Calculated properties

We ran GGA-PBE on intermetallic LaZn (Pm-3m) and found that its density of states within about 0.2 eV of the Fermi level is 1.017 states/eV per atom and its mean Fermi velocity is 4.250 10⁵ m/s.
When MoRu3 (Imm2) (+1.5% uniaxial strain along [001]) is calculated with LAK, the density of states within about 0.2 eV of the Fermi level is 0.812 states/eV per atom and the mean Fermi velocity is 5.087 10⁵ m/s.
When intermetallic LuCu2In (Fm-3m) (cell parameters taken from LuAu2In) is calculated with GGA-PBE, the density of states within about 0.2 eV of the Fermi level is 0.419 states/eV per atom and the mean Fermi velocity is 7.217 10⁵ m/s.
When CoNi2Cu (Cmmm) is calculated with GGA-PBEsol, the density of states within about 0.2 eV of the Fermi level is 1.207 states/eV per atom, the mean Fermi velocity is 2.358 10⁵ m/s, the spin polarisation near the Fermi level is -70.18 % and the largest spin moment on one atom is 1.608 μB.
We ran GGA-PBE on L12 Fe3Pt (uniaxial [001] strain of +2%) and found that its density of states within about 0.2 eV of the Fermi level is 1.117 states/eV per atom, its spin polarisation near the Fermi level is -42.63 % and its largest spin moment on one atom is 2.624 μB. In the lab, unstrained Fe3Pt (Pm-3m) shows an ordered moment of 2.7 μB (for Fe).
When intermetallic HfAuGa (P-6m2) ((0001) in-plane biaxial strain of +1.5%) is calculated with GGA-PBE, the density of states within about 0.2 eV of the Fermi level is 0.483 states/eV per atom, the energy relative to the unstrained cell is 6.388 meV/atom and the mean in-plane stress, positive in tension is 3.846 GPa.
When a sheet of TiSe2 (+3% biaxial strain in its plane) is calculated with vdW-DF-cx, the density of states within about 0.2 eV of the Fermi level is 0.172 states/eV per atom, the energy relative to the unstrained cell is 16.16 meV/atom and the mean in-plane stress, positive in tension is 2.284 N/m.
We ran GGA-PBE on the titanium vanadium oxide TiVO4 (I-4m2) and found that its density of states within about 0.2 eV of the Fermi level is 0.548 states/eV per atom, its spin polarisation near the Fermi level is 95.14 % and its largest spin moment on one atom is 0.784 μB.
We ran PW91 on Ta2Nb3C5 (Immm) (on the lattice of Ta2Nb3N5) (remark: doubtful) and found that its density of states within about 0.2 eV of the Fermi level is 0.326 states/eV per atom.
When an atomically thin sheet of Ti2SSe3 is calculated with r2SCAN+rVV10, the density of states within about 0.2 eV of the Fermi level is 0.203 states/eV per atom.
We ran GGA-PBE on an atomically thin sheet of zirconium tin telluride ZrSn2Te6 and found that its density of states within about 0.2 eV of the Fermi level is 0.382 states/eV per atom.
We ran rev-vdW-DF2 on Ag2Se (Cmce) (on the lattice of Ag2Te) and found that its density of states within about 0.2 eV of the Fermi level is 0.078 states/eV per atom.